Within DFT-PBEsol, tetragonal La₅YAu₄Li₂ in I4mm is found to have a lowest zone-centre optic mode frequency (negative when imaginary) of 19.59 1/cm. rhombohedral NaRb₂TlI₆ in R3̄ was studied in hybrid DFT (HSE06), where its calculated energy gap equals 1.23 eV. AlB2-type TaB₂ in P6/mmm was studied in DFT-PBEsol, where its bulk resistivity at room temperature equals 9.5 uOhm cm. In the lab, it shows a resistivity of 33 μΩ cm (AlB2 type). Within rVV10, rhombohedral Na₂ScO₆Cl in R3̄ is found to have a conduction-band effective mass of 1.23 m0. Within PBEsol on HSE06 bands + spin-orbit coupling, trigonal ordered Mg₀.₅Zn₀.₅O in P3m1 (ε_[0001] = +1.5%, uniaxial) is found to have a mean mobility of electrons over crystal directions at 300 K of 210.5 cm² V⁻¹ s⁻¹, a longitudinal electron mobility (parallel to stress, 300 K) of 170.8 cm² V⁻¹ s⁻¹ and an average electron mobility perpendicular to the stress at 300 K of 230.4 cm² V⁻¹ s⁻¹. Within r2SCAN+D3(BJ), orthorhombic HfCl₃Br in Pmn2₁ is found to have a density ρ of 3.653 g cm⁻³, an average nearest-neighbor distance of 2.330 Å, a cell length a of 7.763 Å, a lattice constant b of 6.797 Å, a c-axis lattice parameter of 6.284 Å and an average distance from the Hf site to its 4 nearest neighbors of 2.338 Å. Within DFT (r2SCAN), tetragonal ordered In₀.₂Ga₀.₈Sb in I4̄ is found to have a conduction-band effective mass of 0.02 m0. Within AM05, MnP-type WP in Pnma is found to have a V/N of 14.3 Å³/atom. As measured, it has a volume of 14.39 Å³/atom (diffraction). Within DFT (LDA), trigonal GaAlNP in P3m1 is found to have a lowest zone-centre optic mode frequency (negative when imaginary) of 67.87 1/cm. monoclinic Cu₃Sn₄ in C2/m (cell parameters taken from Au₃Sn₄) was studied in DFT-PBEsol, where its lowest zone-centre optic mode frequency (negative when imaginary) equals 42.83 1/cm. tetragonal Ti₆Ga₂C in P4/mmm was studied in DFT (r2SCAN), where its lowest zone-centre optic mode frequency (negative when imaginary) equals 140.2 1/cm. Within optB86b-vdW, monoclinic WN in Cm is found to have a V/N of 11.0 Å³/atom. Experimentally, WN (P-6m2) has a volume of 10.23 Å³/atom (diffraction). monoclinic AlGa₂AsO₇ in Cm was studied in TASK, where its hole effective mass (harmonic mean over directions) equals 4.780 m0. Sn4STe3 in R-3m (+1% uniaxial strain along [11-20]) was studied in r2SCAN0+SOC, where its V/N equals 30.2 Å³/atom. Within DFT (r2SCAN), triclinic GaPSSe₃ in P1 (+0.5% equibiaxial strain in (001)) is found to have a longest Se bond length in the first coordination shell of 2.429 Å and a lattice strain Δd/d_0 of the (001) planes of -0.540 %. Within DFT (r2SCAN), rhombohedral NaLi₂AsBr₆ in R3̄ is found to have a calculated energy gap of 3.40 eV. tetragonal SrYAl₄ in I4̄m2 was studied in hybrid DFT (HSE06), where its lowest zone-centre optic mode frequency (negative when imaginary) equals 94.57 1/cm. monoclinic Mg₂SiTeSe₃ in Cm was studied in DFT-PBEsol, where its static k value equals 8.4. Within OFR2, monoclinic MgCdVO₄ in Cm is found to have a V/N of 12.2 Å³/atom. Within DFT (r2SCAN), tetragonal HfAuAg in I4mm is found to have a DOS within ~0.2 eV of E_F of 0.504 states/eV per atom, a mean carrier speed at the Fermi energy of 2.413 10⁵ m/s, an unscreened plasma energy averaged over polarisation directions of 2.417 eV, an in-plane Drude plasma frequency of 2.459 eV, an intraband plasma frequency ω_p (E ∥ c) of 2.331 eV and a ρ_0λ averaged over transport directions of 28.71 10⁻¹⁶ Ω m². Within DFT-PBEsol, K2C4N4IBr in C2/m is found to have a G_VRH of 3.17 GPa, a polycrystalline Young's modulus (Hill) of 8.61 GPa, a Γ-point frequency of the computational cell's topmost phonon branch of 2137 1/cm, a ν_VRH of 0.360, a v_L (polycrystal) of 2.578 km/s and a transverse sound velocity v_t of the polycrystalline aggregate of 1.206 km/s. M'-YTaO₄ in P2/c (sheared by +1.5% between the [010] and [100] axes) was studied in sX-LDA, where its calculated smallest valence-to-conduction band gap at the same k-point equals 5.750 eV. Measurements on unstrained YTaO4 (C2/c) find an optical gap of 5.0 eV (single crystal, absorption edge from Tauc plots of polarized transmittance). tetragonal ZnPbBi₂ in I4̄2d was studied in hybrid DFT (HSE06), where its heat of formation equals 0.09 eV per atom. Within SCAN, monoclinic TlAlS₂ in C2/c (remark: doubtful: it includes the strain energy of another functional's geometry) is found to have a heat of formation of -1.04 eV per atom.